Computed values

Q: What does HSE06 give for HfZrTi2O8 (I-4)?
A: The computed band gap is 4.79 eV.

Task: estimate the PBEsol result for MgAl2ZrO6 (P4/mmm).
Answer: hole effective mass (harmonic mean over directions) 0.870 m₀

Q: What does LDA give for SbNbO4 (Cmmm)?
A: The V/N is 13.0 Å³/atom.
When SbNbO4 (Pna21) is measured, the volume is 13.47 Å³/atom (diffraction).

Q: What does PET-OMat-S (machine-learned potential) give for ordered Zr0.5Ti0.5O2 (Pmn21) (biaxially strained by -1.5% in the (001) plane, cell otherwise fixed)?
A: The energy difference ΔE with respect to the unstrained lattice is 7.949 meV/atom and the average in-plane stress (tensile positive) is -7.421 GPa.

Q: What does LDA give for B4N3As (Imm2)?
A: The computed smallest direct gap is 0.608 eV.

Q: What does PBE give for Hf4CN2 (I4/mmm)?
A: The density of states within about 0.4 eV of the Fermi energy is 0.413 states/eV per atom.

Q: What does SevenNet-l3i5 (machine-learned potential) give for Sc2GaAlO6 (P-6m2)?
A: The incompressibility is 186 GPa.

Q: What does LAK give for Ta2NbCN2 (Pm) (remark: doubtful: it includes the strain energy of another functional's geometry)?
A: The formation energy is -0.96 eV per atom.

Q: What does LAK give for MnCoSn2 (Fm-3m) (-1.6% biaxial strain in the (111) plane) (remark: not the ground state)?
A: The net spin moment is 1.16 μ_B/atom.

Q: What does PBEsol give for Mo2Ta3N5 (R-3m) (at p = 20 GPa)?
A: The V/N is 9.8 Å³/atom.

Task: estimate the r²SCAN+D3(BJ)-ATM result for B1 magnesium sulfide.
Answer: low-frequency dielectric constant 13.7
Experimentally, it has a static permittivity of 11 (rock salt).

Q: What does PBEsol give for GdScTe2 (R-3m) (remark: doubtful)?
A: The density of states within about 0.2 eV of the Fermi energy is 1.031 states/eV per atom and the spin polarization near the Fermi level is -45.40 %.

Q: What does rev-vdW-DF2 give for ordered Hg0.5Zn0.5S (P3m1) (remark: doubtful: the gap is so narrow that the bands may be inverted)?
A: The hole effective mass (harmonic mean over directions) is 0.124 m₀.

Q: What does PBE give for Cu2GaAlO4 (P2/m) (remark: without LO-TO splitting)?
A: The highest optical phonon frequency at Γ is 703 cm⁻¹.

Q: What does PET-MAD-S 1.6 (machine-learned potential) give for GaAlAsSb (P3m1) (remark: without LO-TO splitting)?
A: The highest optical phonon frequency at Γ is 325 cm⁻¹.

Q: What does r2SCAN give for MnCoSeTe (P3m1) (uniaxial strain ε = +1.5% along [0001])?
A: The computed band gap is 0.00 eV.

Q: What does PBEsol give for Fe3Co2Ni (P-3m1)?
A: The density is 8.587 g/cm³, the mean nearest-neighbor separation is 2.425 angstrom, the lattice parameter along the a axis is 3.972 angstrom, the unit-cell parameter c is 4.870 angstrom and the average nearest-neighbor distance at the 14-coordinate Ni site is 2.593 angstrom.

Q: What does MACE-MPA-0 (machine-learned potential) give for LuBiAl2O6 (Fm-3m) (at p = 9 GPa)?
A: The V/N is 10.0 Å³/atom.

Q: What does PBEsol give for sodium metasilicate (Cmc21) (biaxially strained by +1.2% in the (010) plane)?
A: The longest Si–neighbour distance in the first coordination sphere is 1.695 angstrom and the (010) out-of-plane strain is -0.979 %.

Task: estimate the PBE0 result for W2SSe3 (P-6m2) (remark: doubtful: it includes the strain energy of another functional's geometry).
Answer: E − E(P3m1 ordering) 0.722 meV/atom

Task: estimate the SCAN result for Li2H2SeO5 (P21) (uniaxial strain ε = -2.4% along [001]).
Answer: m_e* 0.75 m₀

Q: What does PET-OMat-S (machine-learned potential) give for a sheet of indium monosulfide (remark: without LO-TO splitting)?
A: The highest optical phonon frequency at Γ is 274 cm⁻¹.

Task: estimate the PBE result for CuIn4 (I4/mmm) (uniaxial strain ε = +3% along [100]).
Answer: unit-cell parameter c 21.35 angstrom, density 7.291 g/cm³, mean nearest-neighbor separation 3.042 angstrom, smallest first-neighbour distance of copper 2.883 angstrom, longest Cu–neighbour distance in the first coordination sphere 2.883 angstrom and average lateral strain -1.024 %

Q: What does r2SCAN give for CoPd3Cu2Sn6 (P-3m1) (remark: doubtful: the average over energy may be far from the value at the Fermi level itself, and can even change the other way)?
A: The density of states within about 0.4 eV of the Fermi energy is 0.482 states/eV per atom.